{"formula": "La2FeAlO6", "sg": "P4/mmm", "xc": "PBE", "remark": "doubtful", "net moment [μB/atom]": 0.23}
{"formula": "TiTaWMo", "sg": "Cmm2", "case": "+0.8% biaxial strain in the (010) plane", "xc": "LDA", "volume [Å³/atom]": 15.8}
{"formula": "InAl3N4", "sg": "P3m1, trigonal", "case": "-2.4% uniaxial strain along [0001]", "xc": "PBEsol", "energy relative to the unstrained cell [meV/atom]": 6.198, "uniaxial stress, positive in tension [GPa]": -6.804}
{"formula": "RuVO4", "sg": "P21/c, monoclinic", "case": "+2% biaxial strain in the (001) plane", "xc": "PBEsol", "density of states within about 0.4 eV of the Fermi level [states/eV per atom]": 0.876, "energy relative to the unstrained cell [meV/atom]": 10.27, "mean in-plane stress, positive in tension [GPa]": 9.314}
{"formula": "CuAu-I ordered InGaAs2", "xc": "mBJ", "theoretical smallest direct gap [eV]": 0.863, "experiment": "Ga0.5In0.5As (alloy, F-43m): band gap 0.81 eV"}
{"formula": "A15 Mo3Ga", "sg": "Pm-3n, cubic", "xc": "PBE", "volume [Å³/atom]": 15.3, "experiment": "volume 15.06 Å³/atom (40 K, diffraction)"}
{"formula": "Rb2CuSbBr6", "sg": "P-3m1, trigonal", "xc": "PBE+D4", "volume [Å³/atom]": 32.3}
{"formula": "Bi4PO4Cl", "sg": "C2/m, monoclinic", "xc": "PBEsol", "volume [Å³/atom]": 18.2}
{"formula": "CuInP2Se6", "case": "2D sheet, +2% uniaxial strain along a shortest lattice vector, other dimensions held", "xc": "PBEsol", "energy relative to the unstrained cell [meV/atom]": 2.283, "uniaxial stress, positive in tension [N/m]": 1.059}
{"formula": "MoZrS4", "case": "2D sheet, on the lattice of HfZrS4", "xc": "PBEsol", "density of states within about 0.2 eV of the Fermi level [states/eV per atom]": 0.591, "spin polarisation near the Fermi level [%]": 50.70, "largest spin moment on one atom [μB]": 1.357}
{"formula": "Cs2AgSbCl6 double perovskite", "sg": "Fm-3m, cubic", "case": "-1.5% biaxial strain in the (001) plane", "xc": "PBE+D3(BJ)", "theoretical smallest direct gap [eV]": 2.278}
{"formula": "WMo", "sg": "Imma, orthorhombic", "xc": "PET-MAD-S 1.6 (machine-learned potential)", "volume [Å³/atom]": 15.9}